Computed values

| Compound | Space group | Case | experiment | Method | Remark | Result |
|---|---|---|---|---|---|---|
| Zn4SnGe3O12 | Cm | - | - | DFT-PBE | doubtful: the cell and its end members may not have kept one structure | ZnGeO3–ZnSnO3 mixing energy (Ibam endmembers as reference) 4.218 meV/atom |
| SnSiO4 | Cmmm | (010) surface, 6.4 Å film | - | DFT (r2SCAN) | - | theoretical bandgap 2.31 eV |
| ordered In0.5Ga0.5S0.5Se0.5 | Cm, No. 8 | - | - | PET-OMAD-S+D3(BJ) (machine-learned potential) | - | cell volume per atom 23.6 Å³ per atom |
| AlKGeO4 | P31c, No. 159 | point defect Bi_Ge, 1 in 6 | - | mBJ | - | theoretical largest energy gap near the Fermi level 3.350 eV; theoretical energy separation between the highest filled and lowest empty states 2.046 eV |
| beta-GaSe | P63/mmc | sheet, 1 layer | GaSe (phase not stated): electron affinity 3.35 eV | r²SCAN+D3(BJ) | - | electron affinity 3.50 eV |
| osmium platinum oxide OsPtO4 | Cmmm, No. 65 | (010) slab, 9.7 Å film | - | RPBE | - | surface energy σ 0.80 J m-2 |
| titanium silver zinc phosphide TiAgZn3P4 | P-43m, No. 215 | point defect S_P, 1 in 16 | - | DFT (r2SCAN) | - | unit-cell parameter a 5.626 Å; average bond length at the dopant site (5 nearest neighbors) 2.525 Å; per-atom volume change ΔV/V0 0.053 % |
| 3R-niobium disulfide | - | - | a = 3.33, c = 17.81 Å (3R), density 4.4 g/cm³ (rhombohedral, 298 K) | PBE+D3(BJ) | - | unit-cell parameter a 3.300 Å; unit-cell parameter c 17.64 Å; crystal density 4.702 g cm⁻³; average nearest-neighbor distance 2.464 Å; average interlayer distance d 5.880 Å |
| Ir-Co compound IrCo | R-3m, No. 166 | (11-20) slab, 6.7 Å film | - | DFT-PBE | not the ground state | net spin moment 1.01 Bohr magnetons per atom |
| wurtzite aluminum arsenide | - | (10-10) slab, 10.3 Å film | - | PBE+D3(BJ) | doubtful: it includes the strain energy of another functional's geometry | surface energy σ 0.90 J m-2 |
| magnesium copper oxide MgCuO3 | R-3, No. 148 | (0001) slab, 18.2 Å film | - | DFT (r2SCAN) | - | surface energy σ 0.84 J m-2 |
| Zn-Al compound ZnAl2 | P-3m1, No. 164 | point defect Ni_Zn, under -3% of biaxial strain in the (0001) plane ({111} on the underlying cubic axes), 1 in 9 | - | DFT-PBE | - | ΔE_sub -0.79 eV |
| HfN | P63/mmc | (10-10) surface, 8.1 Å film | - | vdW-DF-C09 | - | density of states N(E) averaged over approximately EF ± 0.2 eV 0.337 states/eV per atom |
| beta-Si3N4 | P63/m | (0001) surface, 7.3 Å film | - | DFT (LDA) | - | VBM depth below vacuum 6.07 eV |
| BiSbSTe2 | R3m, No. 160 | - | - | PBE+D3(BJ) | - | unit-cell parameter a 4.194 Å; unit-cell parameter c 29.14 Å |
| Y-Ni-Al compound Y2Ni2Al | Immm, No. 71 | - | - | WC | - | theoretical bandgap 0.00 eV |
| C40 TaSi2 | P6422 | - | - | MS2 | - | density of states N(E) averaged over approximately EF ± 0.2 eV 0.361 states/eV per atom |
| titanium dioxide(B) | - | (001) slab, 12.5 Å film | bulk TiO2 (anatase, I41/amd): smallest direct gap 3.5 eV | PBE+U | - | theoretical smallest direct gap 3.187 eV |
| ordered Ta0.25Nb0.75SSe | P3m1, No. 156 | - | - | r²SCAN+D3(BJ)-ATM | doubtful | density of states N(E) averaged over approximately EF ± 0.4 eV 0.663 states/eV per atom |
| scandium aluminum phosphide ScAl2P3 | P-6m2, No. 187 | (11-20) slab, 7.3 Å film | - | DFT-PBEsol | - | density of states N(E) averaged over approximately EF ± 0.2 eV 0.269 states/eV per atom |
| ZrLi2SiO5 | P4/nmm, No. 129 | - | - | rigid-ion Morse (force field) | - | cell volume per atom 10.9 Å³ per atom |
| majindeite (Mo3Mg2O8) | - | point defect P_O (next to 1 Mg and 3 Mo), 1 in 16 | - | DFT-PBEsol | doubtful: the cell's symmetry or starting geometry may have kept it from a lower structure | unit-cell parameter a 5.884 Å; unit-cell parameter c 10.16 Å; average bond length at the dopant site (4 nearest neighbors) 2.417 Å; per-atom volume change ΔV/V0 3.141 % |
| Li-Ag compound LiAg3 | P63/mmc, No. 194 | neutral point defect Va_Li, under +3% of biaxial strain in the (0001) plane, 24-atom cell | - | DFT-PBEsol | - | average outward displacement of the defect's nearest neighbors -0.013 Å; maximum change in position of a host atom 0.028 Å |
| HfZrTiSe6 | R3 | - | - | RPBE | doubtful: it includes the strain energy of another functional's geometry | formation energy per atom -1.15 eV atom⁻¹ |
| ordered Sn0.2Si0.3Ge0.5 | Cm, No. 8 | neutral point defect Si_Sn (next to 4 Ge), 30-atom cell | - | PBE+D3(BJ) | - | density of states N(E) averaged over approximately EF ± 0.4 eV 0.065 states/eV per atom |
| rock-salt lithium chloride | Fm-3m, No. 225 | - | shear modulus 19.23 GPa (rock salt, 295 K, Hill average of measured single-crystal constants, ultrasonic pulse), Young's modulus 47.97 GPa (NaCl structure, polycrystal, 298 K, Voigt-Reuss-Hill average of single-crystal constants, from single-crystal elastic constants), C11 49.27 GPa (B1, single crystal, 298 K, adiabatic), C12 23.1 GPa (single crystal, 300 K), C44 24.6 GPa (rock-salt, single crystal, 298 K), Poisson's ratio 0.245 (298 K) | DFT (LDA) | - | VRH shear modulus G 29.93 GPa; E_VRH 72.76 GPa; C11 85.16 GPa; C12 21.37 GPa; C44 28.69 GPa; ν_VRH 0.216 |
| Na2AlInSi4O12 | C2 | Sr substituting for Na (site 2 of 2), 1 in 4 | - | DFT-PBE | - | ΔE_sub 0.29 eV |
| beryllium aluminate | P21/m, No. 11 | - | BeAl2O4 (Pnma): formation enthalpy -2301 kJ/mol (298 K, Kubaschewski's thermochemical tables) | MACE-MPA-0 (machine-learned potential) | - | formation energy per atom -3.07 eV atom⁻¹ |
| GeBiSbTe4 | P21/m, No. 11 | - | - | DFT (LDA) | - | harmonic average of the effective mass of holes over crystal directions 0.066 mₑ |
| Mg4CdSe5 | R3m | (11-20) surface, 6.4 Å film | - | PET-MAD-S 1.6 (machine-learned potential) | - | surface energy σ 0.54 J m-2 |
| tungsten(VI) oxide | P-421m, No. 113 | neutral point defect Li_i, 32-atom cell | - | DFT-PBE | - | maximum change in position of a host atom 0.220 Å |
| BiSbSe2Te | R-3m, No. 166 | sheet, 3 layers | - | TPSS | - | VBM depth below vacuum 5.25 eV |